DFT results

A (010)-oriented surface of In3AsSb2 (Imm2) (slab thickness = 13.5 Å) was studied in revTPSS, where its ionization potential equals 4.61 eV.
A (110)-oriented surface of zincblende SiGe (F-43m) (film thickness: 9.8 Å, termination: H) was studied in DFT-PBE, where its ionization potential equals 4.53 eV.
Within DFT-HSE06, a (110)-oriented surface of γ-copper monobromide (F-43m) (slab thickness = 6.1 Å) is found to have an ionization potential of 6.33 eV.
A (010)-oriented surface of Pb3Se2Te (P2_1/m) (slab thickness = 6.6 Å) was studied in HSE06@PBE, where its ionization potential equals 4.82 eV.
Within DFT-HSE06, a sheet of Bi2Sb4TeSe8 is found to have an ionization potential of 5.89 eV.
A (11-20)-oriented surface of MgZnO2 (P-6m2) (slab thickness = 7.0 Å) was studied in DFT-r2SCAN, where its ionization potential equals 4.93 eV.
Within DFT-PBEsol, a (0001)-oriented surface of alpha-quartz germanium(IV) oxide (P3_221) (slab thickness = 7.6 Å) is found to have an ionization potential of 8.24 eV.
Within DFT-HSE06, a sheet of Bi2Sb2Te3Se3 is found to have an ionization potential of 5.63 eV.
A sheet of 3R-MoS2 (R3m) (1 layer) was studied in DFT (LDA), where its ionization potential equals 6.04 eV. As measured, MoS2 (2H monolayer, P63/mmc) has an ionisation energy of 6.02 eV (monolayer, UPS).
A (10-10)-oriented surface of wurtzite cadmium(II) telluride (slab thickness = 4.0 Å) was studied in DFT-PBE, where its ionization potential equals 5.22 eV. When CdTe (F-43m) is measured, the ionisation energy is 5.72 eV.
A sheet of hexagonal molybdenum(IV) telluride (1 monolayer) was studied in DFT (LDA), where its ionization potential equals 5.14 eV. In experiments on MoTe2 (P63/mmc), the ionisation energy is 4.9 eV ((0001) face, photoemission).
Within HSE06@PBE, a (001)-oriented surface of KSbSe2 (P2/c) (slab thickness = 6.3 Å) is found to have an ionization potential of 5.32 eV.
Within DFT-PBE, the (11-20) surface of ScAlN2 (R3m) (9.8 Å film) is found to have an ionization potential of 4.19 eV.
A sheet of α-anhydrous magnesium chloride (R-3m) (1 monolayer) was studied in DFT (LDA), where its ionization potential equals 8.40 eV.
Within DFT-HSE06, a neutral selenium vacancy in a sheet of HfSSe (36 atoms/cell) (remark: doubtful: the step to a band edge, which was taken from another method's bands, may not hold here) is found to have an ionization potential of 4.84 eV.
Within PBE+D3(BJ), a (110)-oriented surface of cubic boron monoarsenide (F-43m) (slab thickness = 20.4 Å) is found to have an ionization potential of 5.05 eV.
A (11-20)-oriented surface of CdZnS2 (R3m) (slab thickness = 4.0 Å) was studied in DFT (LDA), where its ionization potential equals 6.35 eV.
Within DFT-PBEsol, a (11-20)-oriented surface of ScIn3C3 (P-6m2) (slab thickness = 5.7 Å) is found to have an ionization potential of 4.28 eV.
The (110) surface of AlSb (F-43m) (6.6 Å film) was studied in revPBE+D3, where its ionization potential equals 4.86 eV. In the lab, the (110) surface of AlSb (F-43m) shows an ionisation energy of 5.22 eV (single crystal, (110) face, 2e+17 carriers per cm³, 300 K, p-type, photoemission threshold).
Within DFT-PBE, a (11-20)-oriented surface of Pb2SeTe (R-3m) (slab thickness = 8.9 Å) is found to have an ionization potential of 4.69 eV.
Within PBE+D4, a (110) film of indium monophosphide (roughly 8 Å in thickness, outermost P sites occupied by Sb) is found to have an ionization potential of 4.21 eV.
Within DFT-PBEsol, a (001)-oriented surface of InGaS3 (C2/m) (slab thickness = 7.0 Å) (remark: doubtful: a label or description may not fit the structure that was computed) is found to have an ionization potential of 5.75 eV.
A sheet of W2MoS4Se2 was studied in DFT-PBE (remark: doubtful), where its ionization potential equals 5.81 eV.
A (11-20)-oriented surface of Hg5Se2Te3 (R3m) (slab thickness = 9.2 Å) was studied in PBEsol+D3(BJ), where its ionization potential equals 5.16 eV.
A (001)-oriented surface of Al2Si2O7 (C2/c) (slab thickness = 4.4 Å) was studied in PBE0@PBE, where its ionization potential equals 7.92 eV.
Within r2SCAN+rVV10, a sheet of vanadium oxymonochloride (Pmmn) (1 monolayer) is found to have an ionization potential of 5.59 eV.
Within DFT-PBEsol, a (110)-oriented surface of cesium strontium chloride (Cmcm) (slab thickness = 8.3 Å) is found to have an ionization potential of 6.87 eV.
A (10-11)-oriented surface of titanium(IV) oxide (P6_222) (slab thickness = 3.9 Å) was studied in DFT-PBE, where its ionization potential equals 7.43 eV. In the lab, TiO2 (phase not stated) shows an ionisation energy of 7.3 eV.
A (11-20)-oriented surface of Ca2SeTe (R3m) (slab thickness = 4.7 Å) was studied in HSE06@PBE, where its ionization potential equals 5.87 eV.
A (010)-oriented surface of α-divanadium pentoxide (slab thickness = 11.6 Å) was studied in DFT-PBEsol, where its ionization potential equals 6.66 eV.
A sheet of Zr2SnPtSe8 was studied in SCAN, where its ionization potential equals 5.69 eV.
The (10-10) surface of CsCaBr3 (P63/mmc) (6.7 Å film) was studied in DFT-PBEsol, where its ionization potential equals 6.12 eV.